Computed values

With PET-MAD-S 1.6+D3(BJ) (machine-learned potential), we obtain for ordered Ga₀.₅Al₁.₅O₃ (space group Cm, No. 8) (+2% uniaxial strain parallel to [100]) a cell volume per atom of 9.7 Å^3/atom.

With DFT-PBEsol, we obtain for ordered BaZr₀.₅Ti₀.₅O₃ (space group P4/mmm, No. 123) (-0.75% uniaxial strain parallel to [110]) a cell length a of 4.089 angstrom, a lattice parameter c of 8.143 angstrom, a mass density of 6.219 g cm⁻³, a mean nearest-neighbor separation of 2.169 angstrom, a minimum first-shell coordination distance d_min of Ba of 2.826 angstrom and a d_max from Ba to its first coordination shell of 2.946 angstrom.

With PET-OMat-S (machine-learned potential), we obtain for the zirconium ruthenium nitride ZrRuN₂ (space group R3̄m, No. 166) an enthalpy of formation of -0.77 eV per atom.

Calculations on ordered Sn₀.₁Si₀.₄Ge₀.₅ (space group I4̄, No. 82) with PET-OMat-S (machine-learned potential) yield a cell volume per atom of 23.3 Å^3/atom.

With DFT (LDA), we obtain for Os (space group P6₃/mmc, No. 194) an electronic density of states near the Fermi level (within about 0.2 eV) of 0.578 states/eV per atom and a mean Fermi velocity ⟨v_F⟩ of 8.177 10⁵ m/s.

With PET-MAD-S 1.6 (machine-learned potential), we obtain for Ga3Al4PAs6 (space group Cm) an enthalpy of formation of -0.55 eV per atom.

Calculations on Ge₂SiN₄ (space group P2₁/m, No. 11) with DFT-PBE yield a directional harmonic mean hole mass ⟨1/m_h*⟩⁻¹ of 1.401 mₑ.

Calculations on Si₅C₇ (space group Cm, No. 8) ((010) biaxial strain, ε_∥ = +1%, ε_⊥ = 0) with DFT-PBEsol yield an electronic density of states near the Fermi level (within about 0.4 eV) of 0.102 states/eV per atom, an E(ε) − E(0) of 2.767 meV atom⁻¹ and an average in-plane stress (tensile positive) of 4.037 GPa.

Calculations on ordered GeS₀.₅Se₀.₅ (space group Pmn2₁, No. 31) (under biaxial strain of -0.5% in the (010) plane) with rev-vdW-DF2 yield a cell volume per atom of 22.1 Å^3/atom.

With GW (G0W0 from PBE), we obtain for zinc-blende BP (space group F4̄3m, No. 216) a calculated band-gap energy of 1.91 eV. As measured, BP (F-43m) has a band gap of 2.1 eV (indirect).

With revTPSS, we obtain for CaSrNb2O6 (space group P4/mmm) (remark: doubtful: it includes the strain energy of another functional's geometry) an enthalpy of formation of -2.80 eV per atom.

With DFT-PBE, we obtain for hcp Rh an electronic density of states near the Fermi level (within about 0.2 eV) of 1.726 states/eV per atom and a mean Fermi velocity ⟨v_F⟩ of 3.913 10⁵ m/s.

With SCAN, we obtain for EuH2 (space group Pnma) (+1.5% biaxial strain in the (001) plane, other dimensions held) a magnetization M of 2.33 μ_B/atom.

With DFT-PBE, we obtain for the tin strontium zirconium oxide SnSrZr₂O₆ (space group Amm2, No. 38) (remark: doubtful) an electron band mass of 0.78 mₑ.

With PET-OMAD-S (machine-learned potential), we obtain for FeB-type HfSi (+3% shear deformation between [010] and [100]) an E(ε) − E(0) of 6.322 meV atom⁻¹ and a shearing stress (τ) of 4.051 GPa.

Calculations on CdCl2-type NiCl₂ (under biaxial strain of -1.5% in the (0001) plane) with DFT (LDA) yield a maximum site-projected spin moment of 1.368 μB, an E(ε) − E(0) of 3.551 meV atom⁻¹ and an average in-plane stress (tensile positive) of -2.173 GPa. As measured, unstrained NiCl2 (CdCl2 type, R-3m) has an ordered moment of 2.11 μB (for Ni).

With rev-vdW-DF2, we obtain for a sheet of MoS2 an electron band mass of 0.46 mₑ.

With GFN1-xTB (tight binding), we obtain for alpha-Sn (space group Fd-3m) (remark: without LO-TO splitting) a top zone-centre optical mode of 215 1/cm. In the lab, Sn (diamond cubic (alpha-Sn), Fd-3m) shows a highest zone-centre phonon of 198 cm⁻¹ (film, 300 K, Raman spectroscopy).

With Tersoff (force field), we obtain for 4H-Ge (under biaxial strain of -1.5% in the (101̄0) plane) (remark: without LO-TO splitting) a top zone-centre optical mode of 343 1/cm. Experimentally, unstrained Ge (diamond, Fd-3m) has a highest zone-centre phonon of 300.6 cm⁻¹ (Raman).

With SCAN, we obtain for Sc2GaAlO6 (space group Cm) an electron band mass of 0.62 mₑ.

With PBE0@PBE, we obtain for a 2D form of lead bromide PbBr₂ a calculated smallest valence-to-conduction band gap at the same k-point of 4.801 eV.

With DFT-r2SCAN, we obtain for the cesium manganese iron fluoride Cs₃Mn₂FeF₉ (space group P6₃/mmc, No. 194) a magnetization M of 0.00 μ_B/atom.

Calculations on the niobium vanadium carbide Nb₄VC₅ (space group R3̄m, No. 166) ((112̄0) biaxial strain, ε_∥ = +2%, ε_⊥ = 0) with RPBE yield an electronic density of states near the Fermi level (within about 0.2 eV) of 0.443 states/eV per atom.

Calculations on 2H-WS2 (space group P63/mmc) with rev-vdW-DF2 (remark: without LO-TO splitting) yield a top zone-centre optical mode of 430 1/cm. Experimentally, it has a highest zone-centre phonon of 438 cm⁻¹ (at 300 K, by infrared reflectance, on a pressed pellet).

Calculations on ordered Hf₀.₇₅Zr₀.₂₅ (space group Pmm2, No. 25) with PET-OMat-S (machine-learned potential) yield a cell volume per atom of 22.6 Å^3/atom.

With DFT-PBEsol, we obtain for the nickel oxide NiO (space group R3̄m, No. 166) (+2% uniaxial strain parallel to [112̄0]) a cell length a of 2.924 angstrom, a lattice parameter c of 7.028 angstrom, a mass density of 7.059 g cm⁻³, a mean nearest-neighbor separation of 2.054 angstrom, a minimum first-shell coordination distance d_min of Ni of 2.054 angstrom and a d_max from Ni to its first coordination shell of 2.069 angstrom. In the lab, unstrained NiO (NaCl type, rhombohedrally distorted, R-3m) shows a = 4.18 Å. In the lab, unstrained NiO (trigonal, R-3m) shows a density of 6.79 g/cm³ (296 K, X-ray density).

Calculations on ordered In₀.₈Ga₀.₂P (space group Imm2, No. 44) (-3.6% uniaxial strain parallel to [001]) with LAK yield a calculated band-gap energy of 1.64 eV. Measurements on unstrained In0.8Ga0.2P (alloy, F-43m) find a band gap of 1.54 eV (single crystal, 300 K, direct, absorption).

Calculations on Zr₃Si₃N₈ (space group P6̄, No. 174) with DFT-PBE (remark: doubtful: it includes the strain energy of another functional's geometry) yield an enthalpy of formation of -1.12 eV per atom.

With DFT (LDA), we obtain for Mg₂ZrGeO₆ (space group R3, No. 146) a calculated band-gap energy of 3.95 eV.

Calculations on In₂B₃N₃P₂ (space group Cm, No. 8) with DFT-PBE (remark: doubtful) yield an electron band mass of 0.48 mₑ.

Calculations on the cadmium lead arsenide CdPbAs₂ (space group P4̄m2, No. 115) (pressurized to 8 GPa) with DFT-PBE yield a cell volume per atom of 27.2 Å^3/atom.

Calculations on the copper tungsten sulfide Cu₂WS₄ (space group P4̄2m, No. 111) (under biaxial strain of +3% in the (001) plane) with rev-vdW-DF2 yield a cell volume per atom of 22.7 Å^3/atom.